{"compound": "SrSnO₃", "space_group": "No. 74", "system": "-1.5% (001) biaxial strain", "expt.": "unstrained SrSnO3 (Pnma): volume 13.07 Å³/atom (diffraction)", "method": "DFT-PBE", "volume [Å³/atom]": 13}
{"compound": "ordered Sc₀.₂₅Ga₀.₅Al₀.₂₅N", "space_group": "No. 156", "system": "+3.6% (0001) biaxial strain", "method": "DFT-PBE", "energy relative to the unstrained cell [meV/atom]": 29.42, "mean in-plane stress, positive in tension [GPa]": 10.18}
{"compound": "Sr2HfZrO6", "space_group": "Fm-3m", "system": "at 15 GPa", "method": "DFT-PBEsol", "lattice constant a [Å]": 8.035, "density [g/cm³]": 6.927, "mean distance to the nearest neighbour [Å]": 2.175, "shortest distance from Sr to its first shell of neighbours [Å]": 2.841, "longest distance from Sr to its first shell of neighbours [Å]": 2.841, "change in volume [%]": -7.252}
{"compound": "Ga₆PAs₅", "space_group": "No. 156", "system": "+2.4% (101̄0) biaxial strain", "method": "DFT-r2SCAN", "hole mass (harmonic mean over directions) [m_e]": 0.123, "energy relative to the unstrained cell [meV/atom]": 12.50, "mean in-plane stress, positive in tension [GPa]": 3.703}
{"compound": "ordered Hf₀.₅Zr₀.₅N", "space_group": "No. 5", "method": "DFT (LDA)", "density of states within about 0.4 eV of the Fermi level [states/eV per atom]": 0.307}
{"compound": "zinc-blende GeC", "space_group": "F-43m", "system": "+3% biaxial strain in the (001) plane", "method": "GLLB-SC", "electron effective mass [m_e]": 0.34}
{"compound": "ordered InP₀.₅As₀.₂₅Sb₀.₂₅", "space_group": "No. 115", "system": "+1.5% (001) biaxial strain", "method": "DFT-PBEsol", "lowest optical phonon at the zone centre (negative if imaginary) [cm⁻¹]": 37.11}
{"compound": "TaNb₂W₃", "space_group": "No. 12", "method": "PET-OMat-S (machine-learned potential)", "bulk modulus [GPa]": 227}
{"compound": "Ge₃Se₂O₄", "space_group": "No. 5", "method": "MACE-MPA-0 (machine-learned potential)", "volume [Å³/atom]": 21}
{"compound": "In₂MoO₆", "space_group": "No. 136", "method": "DFT-PBE", "bulk modulus [GPa]": 162}
{"compound": "ordered Ge₀.₅Si₀.₅C", "space_group": "No. 187", "system": "+1.5% (0001) biaxial strain", "method": "DFT (LDA)", "volume [Å³/atom]": 15}
{"compound": "MgY2Ge2", "space_group": "P4/mbm", "method": "DFT-PBEsol", "volume [Å³/atom]": 22}
{"compound": "ordered Bi₂Se₀.₅Te₂.₅", "system": "sheet, uniaxial strain of +3.6% in the sheet plane, transverse to the shortest primitive vector, no Poisson relaxation", "method": "DFT-PBEsol", "ionization potential [eV]": 5.4}
{"compound": "GaAl₂Sb₃", "space_group": "No. 119", "system": "uniaxial strain ε = +1% along [001]", "method": "PBE0", "calculated smallest direct gap [eV]": 2.123}
{"compound": "BiOF", "space_group": "No. 166", "system": "-3.6% (0001) biaxial strain, out-of-plane dimension fixed", "expt.": "unstrained BiOF (P4/nmm): band gap 3.4 eV", "method": "HSE06@PBE", "calculated smallest direct gap [eV]": 4.403}
{"compound": "BaTi₃O₆", "space_group": "No. 123", "method": "DFT-PBEsol", "density of states within about 0.2 eV of the Fermi level [states/eV per atom]": 0.427, "spin polarisation near the Fermi level [%]": 60.59, "largest spin moment on one atom [μB]": 1.455}
{"compound": "S", "space_group": "No. 152", "system": "at 1.5 GPa", "method": "SevenNet-l3i5+D3(BJ) (machine-learned potential)", "lowest optical phonon at the zone centre (negative if imaginary) [cm⁻¹]": 107.7}
{"compound": "ordered In₀.₅Ga₀.₅Sb", "space_group": "No. 8", "system": "Cm chemical order, 54% hetero-pairs", "method": "PET-MAD-S 1.6+D3(BJ) (machine-learned potential)", "bulk modulus [GPa]": 46}
{"compound": "Ga₂InN₃", "space_group": "No. 164", "system": "at the lattice parameters of Sc₂InN₃", "method": "DFT-PBE", "mean distance to the nearest neighbour [Å]": 2.276, "mean distance from the Ga site to its 6 nearest neighbours [Å]": 2.254}
{"compound": "K3TaNb2O9", "space_group": "Cm", "method": "DFT-PBEsol", "formation energy [eV/atom]": -2.7}
{"compound": "MnCu7Sb4", "space_group": "Amm2", "method": "DFT-PBEsol", "remark": "doubtful: it includes the strain energy of another functional's geometry", "formation energy [eV/atom]": 0.0}
{"compound": "antifluorite Na₂S", "system": "+0.8% (001) biaxial strain", "method": "DFT (LDA)", "remark": "without LO-TO splitting", "highest zone-center phonon [cm-1]": 216}
{"compound": "rock-salt ZnO", "space_group": "Fm-3m", "expt.": "ZnO (phase not stated): band gap 3.37 eV (bulk literature value)", "method": "PBE+D3(BJ)", "calculated band gap [eV]": 0.8}
{"compound": "ordered Zr₀.₅Ti₀.₅O₂", "space_group": "No. 51", "system": "+1.5% [010] uniaxial strain, lateral dimensions fixed", "method": "DFT-PBEsol", "hole mass (harmonic mean over directions) [m_e]": 1.742, "energy relative to the unstrained cell [meV/atom]": 2.608, "uniaxial stress, positive in tension [GPa]": 4.729}
{"compound": "LaLuCr₂O₆", "space_group": "No. 26", "method": "DFT-r2SCAN", "largest spin moment on one atom [μB]": 2.790}
{"compound": "B8 BaO", "system": "+0.5% (0001) biaxial strain", "method": "rigid-ion Morse (force field)", "energy relative to the unstrained cell [meV/atom]": 0.340, "mean in-plane stress, positive in tension [GPa]": 0.516}
{"compound": "Ni₂CuSn", "space_group": "No. 156", "method": "DFT (LDA)", "density of states within about 0.4 eV of the Fermi level [states/eV per atom]": 0.591}
{"compound": "TaWMo2P4", "space_group": "P-6m2", "method": "DFT-PBEsol", "volume [Å³/atom]": 18}
{"compound": "antifluorite K₂Se", "system": "-1.5% (001) biaxial strain", "method": "DFT-PBEsol", "calculated smallest direct gap [eV]": 2.303}
{"compound": "Mn3Ir", "space_group": "P63/mmc", "system": "-0.75% uniaxial strain along [1-100]", "method": "PBE+SOC", "density of states within about 0.2 eV of the Fermi level [states/eV per atom]": 1.096}
{"compound": "In4GaP4As", "space_group": "Imm2", "method": "GFN1-xTB (tight binding)", "volume [Å³/atom]": 26}
{"compound": "Bi₂O₃", "space_group": "No. 164", "system": "at 1.5 GPa", "method": "PET-OMAD-S (machine-learned potential)", "lowest optical phonon at the zone centre (negative if imaginary) [cm⁻¹]": 64.34}